{"compound": "Mg2 S1 Te1", "space_group": "R3m, rhombohedral", "system": "strained +4.5% in shear between [1-100] and [0001]", "method": "PBEsol", "remark": "without LO-TO splitting", "top optical phonon [cm⁻¹]": 367}
{"compound": "wurtzite CdS", "system": "-2.25% axial strain in the [1-100] direction", "method": "HSE06", "remark": "without LO-TO splitting", "top optical phonon [cm⁻¹]": 298, "lab value": "CdS (F-43m): highest zone-centre phonon 246 cm⁻¹ (film, 4.1 nm, 100 K, in situ resonant Raman)"}
{"compound": "Ca1 Hg2 S4 Zn1", "space_group": "P3m1, trigonal", "method": "r²SCAN", "remark": "without LO-TO splitting", "top optical phonon [cm⁻¹]": 330}
{"compound": "Au1 Pd1 Si2 Sr1", "space_group": "I-4m2, tetragonal", "system": "-1.2% axial strain in the [110] direction", "method": "HSE06", "remark": "without LO-TO splitting", "top optical phonon [cm⁻¹]": 335}
{"compound": "H2 Hf1 Te1", "space_group": "R3m, rhombohedral", "method": "LDA", "remark": "without LO-TO splitting", "top optical phonon [cm⁻¹]": 1323}
{"compound": "Rh5Cu", "space_group": "P4/mmm", "method": "HISS", "remark": "without LO-TO splitting", "top optical phonon [cm⁻¹]": 260}
{"compound": "Cu3 Sb1 Te4", "space_group": "I-42m, tetragonal", "method": "PBEsol", "remark": "without LO-TO splitting", "top optical phonon [cm⁻¹]": 187}
{"compound": "bcc SF6", "space_group": "Im-3m, cubic", "system": "pressurized to 2 GPa", "method": "MACE-MPA-0+D3(BJ) (machine-learned potential)", "remark": "without LO-TO splitting", "top optical phonon [cm⁻¹]": 810}
{"compound": "Sr3CuAg2As3", "space_group": "R32", "system": "-1% biaxial strain in the (10-10) plane", "method": "PET-OMAD-S (machine-learned potential)", "remark": "without LO-TO splitting", "top optical phonon [cm⁻¹]": 230}
{"compound": "Cd3 S1 Te3 Zn1", "space_group": "R3m, rhombohedral", "system": "(11-20)-plane biaxial strain: +3%, cell clamped out of plane", "method": "PBEsol", "remark": "without LO-TO splitting", "top optical phonon [cm⁻¹]": 245}
{"compound": "As1 B2 In2 P3", "space_group": "P-4m2, tetragonal", "method": "r²SCAN", "remark": "without LO-TO splitting", "top optical phonon [cm⁻¹]": 641}
{"compound": "Cd4 Mg1 O5", "space_group": "I-4, tetragonal", "system": "uniaxially strained by -2.25% along [001], zero transverse strain", "method": "MACE-MPA-0 (machine-learned potential)", "remark": "without LO-TO splitting", "top optical phonon [cm⁻¹]": 496}
{"compound": "In1 Sn1", "space_group": "P4/mmm, tetragonal", "system": "-1% axial strain in the [100] direction", "method": "PBEsol", "remark": "doubtful: the k-mesh, or the interpolation on it, may be too coarse; without LO-TO splitting", "top optical phonon [cm⁻¹]": 97}
{"compound": "Cd1 Mg2 O5 Zn2", "space_group": "I-4m2, tetragonal", "method": "HISS", "remark": "without LO-TO splitting", "top optical phonon [cm⁻¹]": 668}
{"compound": "Co3 Pt2", "space_group": "R-3m, rhombohedral", "method": "MACE-MPA-0 (machine-learned potential)", "remark": "without LO-TO splitting", "top optical phonon [cm⁻¹]": 250}
{"compound": "SrRh2B2N", "space_group": "I4/mmm", "system": "at 10 GPa", "method": "HSEsol", "remark": "without LO-TO splitting", "top optical phonon [cm⁻¹]": 1272}
{"compound": "TiSn2Se6", "space_group": "C2/m", "system": "-3% biaxial strain in the (001) plane", "method": "LDA", "remark": "without LO-TO splitting", "top optical phonon [cm⁻¹]": 280}
{"compound": "Cd1 O1", "space_group": "Fm-3m, cubic", "system": "(001) in-plane biaxial strain of +1.2%", "method": "r²SCAN", "remark": "without LO-TO splitting", "top optical phonon [cm⁻¹]": 298, "lab value": "unstrained Cd1 O1 (rocksalt, Fm-3m): highest zone-centre phonon 262 cm⁻¹ (infrared measurements)"}
{"compound": "D022 VPd3", "system": "strained +3% in shear between [100] and [001]", "method": "r²SCAN", "remark": "without LO-TO splitting", "top optical phonon [cm⁻¹]": 216}
{"compound": "Ga4 Ir2 Sc1", "space_group": "R-3m, rhombohedral", "method": "PBEsol", "remark": "without LO-TO splitting", "top optical phonon [cm⁻¹]": 279}
{"compound": "Ca1 La1 Se2", "space_group": "P4/mmm, tetragonal", "method": "PET-OMAD-S (machine-learned potential)", "remark": "without LO-TO splitting", "top optical phonon [cm⁻¹]": 179}
{"compound": "Ag2 Ge1 La1 Si1", "space_group": "I4mm, tetragonal", "system": "(001) in-plane biaxial strain of -1.2%", "method": "HISS", "remark": "without LO-TO splitting", "top optical phonon [cm⁻¹]": 369}
{"compound": "Co1 Ge1 Mn2", "space_group": "F-43m, cubic", "method": "HSE06", "remark": "without LO-TO splitting", "top optical phonon [cm⁻¹]": 268}
{"compound": "Mg5S2Se3", "space_group": "Imm2", "method": "PET-MAD-S 1.6 (machine-learned potential)", "remark": "without LO-TO splitting", "top optical phonon [cm⁻¹]": 373}
{"compound": "lonsdaleite Ge", "method": "AM05", "remark": "without LO-TO splitting", "top optical phonon [cm⁻¹]": 288, "lab value": "highest zone-centre phonon 299 cm⁻¹ (4-layer polytype, powder, Raman)"}
{"compound": "Ir1 Nb1 Si1", "space_group": "F-43m, cubic", "method": "optB88-vdW", "remark": "without LO-TO splitting", "top optical phonon [cm⁻¹]": 273}
{"compound": "Hf1 Ti1 Zn2", "space_group": "Fm-3m, cubic", "method": "r²SCAN", "remark": "without LO-TO splitting", "top optical phonon [cm⁻¹]": 225}
{"compound": "MgLa2SnO6", "space_group": "R-3", "method": "HISS", "remark": "without LO-TO splitting", "top optical phonon [cm⁻¹]": 723, "lab value": "MgLa2SnO6 (P21/c): highest zone-centre phonon 668.6 cm⁻¹ (powder, Raman)"}
{"compound": "SnGe", "space_group": "P3m1", "system": "+1.5% biaxial strain in the (11-20) plane, other dimensions held", "method": "MACE-MPA-0+D3(BJ) (machine-learned potential)", "remark": "without LO-TO splitting", "top optical phonon [cm⁻¹]": 208}
{"compound": "Mo8 Nb1 Ta1", "space_group": "Cmmm, orthorhombic", "system": "(001) in-plane biaxial strain of -1%", "method": "PBEsol", "remark": "without LO-TO splitting", "top optical phonon [cm⁻¹]": 274}
{"compound": "In1 O4 V1", "space_group": "Cmcm, orthorhombic", "system": "+1.6% axial strain in the [100] direction", "method": "r²SCAN", "remark": "without LO-TO splitting", "top optical phonon [cm⁻¹]": 943, "lab value": "unstrained In1 O4 V1 (Cmcm): highest zone-centre phonon 918 cm⁻¹ (Raman)"}
{"compound": "O1 Ti3", "space_group": "R-3c, rhombohedral", "method": "PBEsol", "remark": "without LO-TO splitting", "top optical phonon [cm⁻¹]": 556}